crystal  symmetry  system  measured  method  remark  result
ScHfN  P3m1  (11-20) surface, 8.0 Å film  -  r²SCAN  -  surface energy 1.96 J/m²
Ti5CuAl4  P4/mmm, #123  -  -  r²SCAN+rVV10  -  density of states within about 0.4 eV of the Fermi level 0.816 states/eV per atom
YI3  -  Hf_Y defect in a sheet, 1 of 8 replaced  -  HSEsol  -  ionization energy 4.57 eV
BaZn2Al5  Immm, #71  -  -  r²SCAN+SOC  -  density of states within about 0.4 eV of the Fermi level 0.274 states/eV per atom
Ga2SeS  Pmn21, #31  nanosheet, 1-layer-thick film  -  GW (G₀W₀@r²SCAN)  -  calculated band gap 3.93 eV
Sr2CuGaO3S (100) surface  P4/nmm, #129  7.7-Å-thick slab  bulk Sr2CuGaO3S (P4/nmm): band gap = 2.43 eV (powder, diffuse reflectance)  HSE06  -  calculated band gap 1.23 eV
Rh2As2TeSe  P21  -  -  PBEsol  -  volume 18.4 Å³ per atom
SrPt2GaGe  P4/nmm, #129  Ga_i^{0} defect, 30-atom supercell, referenced to the pure elements  -  MS-B86bl  doubtful: it includes the strain energy of another functional's geometry  formation energy 1.34 eV